Computed values

monoclinic Ni4CaNa3O8 (space group C2/m) | r²SCAN | V/N 10.1 Å³/atom
Heusler SnMnNi2 (space group Fm-3m) | r2SCAN+rVV10 | V/N 13.5 Å³/atom; vs observed: volume = 13.85 Å³/atom (diffraction)
LaB3O6 (space group P21) | HSE | V/N 8.8 Å³/atom; vs observed: LaB3O6 (C2/c): volume = 10.60 Å³/atom (diffraction)
trigonal TeSe2 (space group P-3m1) | rev-vdW-DF2 | V/N 26.9 Å³/atom
rhombohedral ScKO2 (space group R-3m) | GGA-PBE | V/N 14.0 Å³/atom
RbTlF4 (space group P-3m1) | HSE | V/N 16.9 Å³/atom
half-Heusler GaLiSi | r²SCAN | V/N 16.8 Å³/atom; vs observed: volume = 18.83 Å³/atom (diffraction)
monoclinic C2HO2NS2 (space group P21/c) | r2SCAN+D4 | V/N 14.1 Å³/atom
tetragonal MnSr2SbO6 (space group I4/m) | r2SCAN+U+rVV10 | V/N 12.4 Å³/atom
monoclinic Cs7Co2O10 (space group Cm) | r2SCAN+U | V/N 23.1 Å³/atom
monoclinic AlSbBr6 (space group C2/m) | r2SCAN+D4 | V/N 35.3 Å³/atom
rhombohedral Lu4AsP3 (space group R-3m) | r²SCAN | V/N 21.5 Å³/atom